DFT (r2SCAN) gives Mo3WPt8 intermetallic (No. 71) an energy of formation of -0.19 eV/atom.
N12-SX gives substitutional Ni on the Cr site (Ni_Cr) in indium chromium oxide InCrO2 (No. 166) (1 in 7) a calculated gap between filled and empty levels of 0.000 eV, a net spin moment of the cell of 19 μB and a largest spin moment on one atom of 2.749 μB.
DFT (r2SCAN) gives a neutral Pb vacancy (V_Pb) in barium lead chloride BaPbCl4 (No. 123) (24-atom cell) a net spin moment of the cell of 1.937 μB and a largest spin moment on one atom of 0.109 μB.
DFT (PBEsol) predicts that substitutional Zn on the Ga site (Zn_Ga) in CrCo2Ga Heusler alloy (1 in 8) has a substitution energy of 0.81 eV.
PBEsol+D3 predicts that Sn substituting for In in InPO4 (I41/amd) (1 in 6) (remark: doubtful) has a net spin moment of the cell of 0.000 μB and a largest spin moment on one atom of 0.000 μB.
hybrid DFT (HSE06) gives a (100) slab of Ga5PAs4 (No. 119) (7.9 Å film) a calculated smallest direct gap of 1.951 eV. Experimentally, GaP0.2As0.8 (alloy, F-43m) has a band gap of 1.67 eV (polycrystal, 1e+17 carriers per cm³, 300 K, direct, electroreflectance).
PET-OMAD-S (machine-learned potential) predicts that V4W4Sn intermetallic (No. 44) has an energy of formation of 0.01 eV/atom.
hybrid DFT (HSE06) predicts that substitutional Zn on the Ag site (Zn_Ag) (site 2 of 6) in Ag3Al5 intermetallic (No. 156) (5.56% Zn) (remark: doubtful: the k-mesh, or the interpolation on it, may be too coarse) has a density of states within about 0.4 eV of the Fermi level of 0.311 states/eV per atom.
DFT (r2SCAN) predicts that a (100) slab of Cs2UO4 (cesium uranate) (No. 139) (10.9 Å film) has an ionization energy of 3.46 eV.
SevenNet-0 (machine-learned potential) predicts that In2GaTe2Se (No. 107) has an elastic constant C44 of 6.71 GPa, a Poisson's ratio (Hill average) of 0.341, a longitudinal speed of sound in a polycrystal of 2.706 km/s, a transverse speed of sound in a polycrystal of 1.328 km/s and an elastic Debye temperature of 144.9 K.
hybrid DFT (HSE06) gives the (100) surface of InAlAsSb (Pmn21) (19.5 Å film) a calculated band gap of 1.53 eV.
hybrid DFT (HSE06) predicts that a neutral Ga vacancy (V_Ga) (site 2 of 2) in MgAg5Ga6 intermetallic (No. 12) (36-atom cell) has a density of states within about 0.4 eV of the Fermi level of 0.276 states/eV per atom.
DFT (PBEsol) predicts that a (110) slab of Co4AgAl5 intermetallic (No. 123) (4.0 Å film) has a surface energy of 2.18 J/m2.
DFT (r2SCAN) predicts that Rh3Ni2CuAl6 intermetallic (No. 12) has a density of states within about 0.4 eV of the Fermi level of 0.432 states/eV per atom.
DFT (r2SCAN) predicts that a (100) slab of magnesium lead sulfide MgPbS2 (No. 12) (22.5 Å film) has an ionization energy of 4.53 eV.
DFT (r2SCAN) predicts that a (100) slab of LaPd5Al2 intermetallic (No. 139) (6.2 Å film) has a work function of 3.92 eV.
HISS+SOC predicts that a (010) slab of ZnInNO (No. 26) (5.8 Å film) (remark: doubtful: the cells may differ in a second way, such as a distortion that only some of them made, so their differences needn't come from the stated change) has a calculated band gap of 2.65 eV.
DFT (r2SCAN) gives the (11-20) surface of In4P2AsSb (P3m1) (4.3 Å film) a mean distance to the nearest neighbour of 2.554 Å, a distance between the film's outermost nuclei of 3.226 Å and a shortest distance between two atoms of 2.486 Å.
DFT (LDA) gives the (010) surface of Bi3InS6 (P21/m) (4.0 Å film) (remark: doubtful: it includes the strain energy of another functional's geometry) a surface energy of 0.46 J/m2.
DFT (r2SCAN) predicts that a (101) slab of zirconium germanide Zr2Ge (No. 140) (6.2 Å film) has a mean distance to the nearest neighbour of 2.779 Å, a distance between the film's outermost nuclei of 4.660 Å and a shortest distance between two atoms of 2.733 Å.
DFT (r2SCAN) predicts that RhGa3 intermetallic (No. 136) has an energy of formation of -0.43 eV/atom. Experimentally, it has a formation enthalpy of -179 kJ/mol (by direct synthesis calorimetry).
DFT (r2SCAN) gives a (10-10) slab of MgCN2 (magnesium cyanamide) (No. 166) (4.7 Å film) a mean distance to the nearest neighbour of 1.400 Å, a distance between the film's outermost nuclei of 3.805 Å and a shortest distance between two atoms of 1.173 Å.
DFT (PBEsol) gives a (010) slab of zirconium titanium nitride Zr2Ti3N5 (No. 71) (6.6 Å film) a work function of 2.66 eV.
DFT (PBEsol) gives InAsS3 (Immm) (remark: doubtful: it relaxed to a cell whose proportions differ from the given one's by over 8%) a hole mass (harmonic mean over directions) of 0.686 m_e.
DFT (PBEsol) predicts that TiMnRhSn (F-43m) has a lattice constant a of 6.137 Å.
EAM (force field) gives a (110) slab of Ta8Co intermetallic (No. 139) (13.5 Å film) a surface energy of 2.05 J/m2.
r²SCAN+D3(BJ) gives a (010) slab of CuInS2 (copper indium sulfide) (No. 33) (3.9 Å film) an electron affinity of 3.88 eV. In experiments on CuInS2 (chalcopyrite, I-42d), the electron affinity is 4.04 eV.
HISS predicts that a (101) film of RbIF (about 8 Å thick (on the ordered crystal's own axes), with Cs for the outermost Rb) has a calculated smallest direct gap of 3.183 eV.
r²SCAN+rVV10 predicts that the cobalt vanadium silicide Co2VSi2 (No. 139) has a density of states within about 0.4 eV of the Fermi level of 0.690 states/eV per atom.
GW (G0W0 from r²SCAN) predicts that BeCdGeO4 (No. 82) has a calculated widest gap near the Fermi level of 4.536 eV and a calculated gap between filled and empty levels of 4.536 eV.
DFT (r2SCAN) gives substitutional Ga on the Si site (Ga_Si) in manganese silicide Mn5Si3 (No. 193) (1 in 12) (remark: doubtful: the cells may be in different spin or electronic states, so their differences needn't come from the stated change) a substitution energy of -8.98 eV.
DFT (r2SCAN) gives neutral Ga on the As site (Ga_As) (site 5 of 7) in Ga7AlAs7Sb (No. 160) (48-atom cell) (remark: doubtful: the moment doesn't fit the electron count, so bands are partly filled on this k-mesh) a net spin moment of the cell of 0.750 μB and a largest spin moment on one atom of 0.090 μB.